Calculated properties

At the r2SCAN+D3(BJ) level, C2H5Cl (P2_1/c) (at 1 GPa) shows a V/N of 9.3 Å³/atom. Experimentally, C2H5Cl (P21/c) at ambient pressure has a volume of 11.05 Å³/atom (120 K, diffraction).
According to r2SCAN+D3(BJ), C6H8As2 (P2_1/c) has a V/N of 10.6 Å³/atom.
According to DFT (PBEsol), Ag5Cu4 (I4/mmm) has a V/N of 14.3 Å³/atom.
At the PET-OMAD-S+D3(BJ) (machine-learned potential) level, krypton (Im-3m) (at 1.5 GPa) shows a V/N of 38.6 Å³/atom.
At the HSE03 level, ordered NbGa0.5Al1.5 (R-3m) shows a V/N of 15.6 Å³/atom.
At the r2SCANh level, CdSbP (C2) shows a V/N of 26.7 Å³/atom.
At the DFT (r2SCAN) level, kotulskite (palladium monotelluride) (P6_3/mmc) shows a V/N of 21.7 Å³/atom. Experimentally, it has a volume of 21.17 Å³/atom (diffraction).
At the r2SCAN+D3(BJ) level, V2Sn3S6Se4 (P3m1) shows a V/N of 22.2 Å³/atom.
At the rev-vdW-DF2 level, Sn2SSe3 (P3m1) (remark: doubtful: it relaxed to a cell whose proportions differ from the given one's by over 8%) shows a V/N of 24.3 Å³/atom.
At the hybrid DFT (HSE06) level, wurtzite cadmium sulphide (+1% uniaxial strain along [1-100]) shows a V/N of 25.6 Å³/atom. Experiment gives unstrained CdS (P63mc) a volume of 25.12 Å³/atom (diffraction).
According to DFT (r2SCAN), Ta5VRhSb (Pmm2) has a V/N of 17.3 Å³/atom.
At the DFT (r2SCAN) level, CaMgHg2Zn3S7 (Cm) shows a V/N of 23.1 Å³/atom.